First-principles data

| Compound | Symmetry | Case | Method | Remark | Result | expt. |
|---|---|---|---|---|---|---|
| copper | - | - | DFT (PBE) | - | V/N 12.0 Å³ per atom | volume = 11.79 Å³/atom (293 K, diffraction) |
| rocksalt aluminum arsenide | - | - | SCAN | doubtful: it includes the strain energy of another functional's geometry | formation energy from the elements -0.24 eV per atom | AlAs (F-43m): formation enthalpy = -0.603 eV/atom (298 K) |
| AuSn₂Sb₂ | Aea2 | 1:1 superlattice | DFT (PBEsol) | doubtful | DOS near E_F (about ±0.4 eV) 0.486 states/eV per atom | - |
| SbNbC₂ | P6₃mc | - | PBE+D3(BJ) | - | formation energy from the elements 0.73 eV per atom | - |
| tantalum disulfide | - | two-dimensional (2D) nanosheet, two monolayers stacked with a 180° twist, sulfur over hollow sites | DFT (r2SCAN) | - | workfunction 6.09 eV | - |
| In2GaAlAs2P2 | Cm | 2 + 2 superlattice | GLLB-SC | - | calculated band-gap energy 1.39 eV | - |
| TiSi₂C₃ | P6₃mc | - | PBEsol+SOC | - | hole effective mass m_h* harmonically averaged over directions 0.791 m_e | - |
| Ga₃AlN₂SbP | Cm | 1:1 superlattice | DFT (PBEsol) | - | ρ_calc 5.016 g/cm^3; average distance from each atom to its closest neighbor 2.066 Å; unit cell dimension a 13.18 Å; b lattice parameter 3.405 Å; unit-cell parameter c 6.393 Å; lattice parameter β (conventional cell) 105.9 ° | - |